Computed values

DFT (PBEsol) run on beta-elemental tin, 6 GPa finished: resistivity at 300 K = 6.5 μΩ cm [experiment: Sn (I41/amd) at ambient pressure: resistivity 11.5 μΩ cm (polycrystal, 273 K, handbook value)]
DFT (PBE) run on NbCo2Al (space group P4/mmm) finished: density of states within about 0.2 eV of the Fermi level = 0.756 states/eV per atom, mean Fermi velocity = 3.712 10⁵ m/s
DFT (r2SCAN) run on CaPb (space group P4/mmm, #123) (remark: doubtful: it includes the strain energy of another functional's geometry) finished: energy of mixing from Ca and Pb in the Fm-3m structure = -665.9 meV/atom
DFT (PBEsol) run on TiAgAl2 (space group P4/mmm, #123) finished: formation energy = -0.28 eV per atom
DFT (PBEsol) run on GaAlN2 (space group P3m1) finished: lowest optical phonon at the zone centre (negative if imaginary) = 116.1 cm⁻¹, mean lattice thermal conductivity at 300 K = 137.5 W/(m K), lattice thermal conductivity across the c axis at 300 K = 165.9 W/(m K), lattice thermal conductivity along the c axis at 300 K = 80.53 W/(m K), mean lattice thermal conductivity at 300 K with a single isotope of each element = 147.1 W/(m K)
DFT (PBEsol) run on Zn3In2 (space group R-3m) finished: resistivity times mean free path, ρλ (along c) = 10.54 10⁻¹⁶ Ω m²
DFT-LDA run on W3Ni (space group Pm-3m, #221) finished: density of states within about 0.2 eV of the Fermi level = 0.768 states/eV per atom, mean Fermi velocity = 5.549 10⁵ m/s
DFT (r2SCAN) run on breithauptite (NiSb) (space group P63/mmc) finished: volume = 17.1 Å³ per atom [experiment: volume 17.28 Å³/atom (diffraction)]
PW91 run on HfNb2CN2 (space group P-3m1, #164) finished: density of states within about 0.2 eV of the Fermi level = 0.385 states/eV per atom
DFT (PBEsol) run on TaTiC2 (space group P4/mmm, #123) finished: resistivity from phonons at 300 K (in the basal plane) = 13.86 μΩ cm, resistivity from phonons at 300 K (along c) = 13.11 μΩ cm, electron-phonon coupling constant λ = 0.476, electrons' mean free path at 300 K = 7.160 nm
EAM (force field) run on D022 titanium trialuminide (space group I4/mmm, #139), +1.6% [001] uniaxial strain, lateral dimensions fixed (remark: doubtful: it relaxed to a cell whose proportions differ from the given one's by over 8%) finished: lowest optical phonon at the zone centre (negative if imaginary) = 215.1 cm⁻¹
revPBE run on NiAg3 (space group P-6m2, #187) (remark: doubtful) finished: net magnetic moment = 0.05 μB per atom